DFT results

* bismuth tellurium chloride in P6_3mc: LDA calculated lowest direct band-gap energy E_dir 0.957 eV; vs experiment: band gap 0.77 eV (an absorption edge that doping may raise slightly, at 5 K, by infrared transmission, on thin flakes)
* diarsenic tritelluride in C2/m: r²SCAN+D4 calculated lowest direct band-gap energy E_dir 0.646 eV; vs experiment: band gap 1.0 eV (298 K)
* cubic barium metatitanate in Pm-3m, biaxially strained by -1.2% in the (001) plane: PW91 calculated lowest direct band-gap energy E_dir 1.878 eV; vs experiment: unstrained BaTiO3 (Pm-3m): band gap 3.41 eV (thermal gap from high-temperature equilibrium conductivity (above 600 C), conductivity minimum vs PO2)
* Ba2ZnBi2 in Ibam: rSCAN calculated lowest direct band-gap energy E_dir 0.523 eV
* ZnCdMg2S4 in I-42m, biaxially strained by -2.4% in the (001) plane: PBE calculated lowest direct band-gap energy E_dir 2.300 eV
* Sn3SiO8 in Immm: HSE06@PBE calculated lowest direct band-gap energy E_dir 3.268 eV
* hexagonal delafossite copper scandium oxide: LDA calculated lowest direct band-gap energy E_dir 2.309 eV; vs experiment: CuScO2 (3-layer polytype, R-3m): optical gap 3.88 eV (powder, UV-vis absorption spectra)
* AlGaSc2O6 in P-6m2: HSE06 calculated lowest direct band-gap energy E_dir 5.383 eV